First-principles data

Task: estimate the rVV10 result for WNb3Se4Te4 [P3m1].
Answer: E_form -0.45 eV atom⁻¹

Task: estimate the DFT-PBEsol result for anatase (titania).
Answer: mean atomic volume 11.4 Å3/atom
Experimentally, it has a volume of 11.17 Å³/atom (diffraction).

Task: estimate the rVV10 result for MoReTe4 [No. 187].
Answer: mean atomic volume 26.8 Å3/atom

Task: estimate the DFT-PBE result for V [Im-3m].
Answer: mean density of states in a window of roughly ±0.2 eV centred on EF 1.788 states/eV per atom, average electron speed at the Fermi level 3.909 10⁵ m/s, GH 34.97 GPa, Hill-averaged Young's modulus 98.62 GPa, stiffness matrix element C11 267.8 GPa and stiffness matrix element C12 140.5 GPa
When V (Im-3m) is measured, the shear modulus is 46.09 GPa (bcc), the Young's modulus is 130 GPa (bcc), the C11 is 232.4 GPa (0 K, adiabatic) and the C12 is 119 GPa (bcc).

Q: What does DFT-PBE give for InGa3O6 [No. 8]?
A: The theoretical minimum vertical band gap is 1.876 eV.
Experiment gives In0.5Ga1.5O3 (alloy, monoclinic beta-Ga2O3 type (dominant), C2/m) a band gap of 4.55 eV (film).

Task: estimate the DFT-PBEsol result for PtNi3 [Pmmm] (+1.6% uniaxial strain along [010]).
Answer: a-axis lattice constant 2.586 Å, b 3.574 Å, unit cell dimension c 5.078 Å, ρ 13.13 g/cm³, avg. NN distance rNN 2.467 Å and shortest Ni–neighbor distance in the first coordination shell 2.409 Å

Task: estimate the rev-vdW-DF2 result for WSe2 (tungsten(IV) selenide) [No. 160] (at the lattice parameters of WS2).
Answer: stiffness matrix element C33 152.6 GPa, stiffness matrix element C44 48.63 GPa and Poisson's ratio νH in the Hill approximation 0.245

Task: estimate the DFT-PBEsol result for NbFeSb [F-43m].
Answer: theoretical minimum vertical band gap 1.109 eV